First-principles data

rMS-RPBEl run on Pb3YTe4 (Cmmm) finished: density of states within about 0.2 eV of the Fermi level = 0.517 states/eV per atom
r²SCAN run on Ir5Ni3 (I-4m2), (001)-plane biaxial strain: -1.6% finished: density of states within about 0.2 eV of the Fermi level = 1.459 states/eV per atom, energy relative to the unstrained cell = 9.480 meV/atom, mean in-plane stress, positive in tension = -7.764 GPa
HSE run on WNb2O6 (C2), on the lattice of WTi2O6 finished: density of states within about 0.2 eV of the Fermi level = 0.397 states/eV per atom
WC run on CuCdGe2As4 (I-4), (001)-plane biaxial strain: +2.4% (remark: doubtful: the average over energy may be far from the value at the Fermi level itself, and can even change the other way) finished: density of states within about 0.2 eV of the Fermi level = 0.475 states/eV per atom
WC run on In2AlP3 (C2/m), (001)-plane biaxial strain: +1.5% finished: density of states within about 0.2 eV of the Fermi level = 0.320 states/eV per atom, mean in-plane stress, positive in tension = 1.650 GPa
LDA run on U2PN2 (P-3m1) finished: density of states within about 0.2 eV of the Fermi level = 1.819 states/eV per atom, spin polarisation near the Fermi level = 25.99 %, largest spin moment on one atom = 0.459 μB [measured: ordered moment 1.7 μB (for U, 4 K, neutron diffraction)]
GGA-PBEsol run on Ta5W2 (C2/m), (001)-plane biaxial strain: -1.5% finished: density of states within about 0.2 eV of the Fermi level = 0.894 states/eV per atom, energy relative to the unstrained cell = 8.881 meV/atom, mean in-plane stress, positive in tension = -5.758 GPa
GGA-PBEsol run on AuAg4CuSn4 (Pm), (001)-plane biaxial strain: -2% (remark: doubtful) finished: density of states within about 0.2 eV of the Fermi level = 0.331 states/eV per atom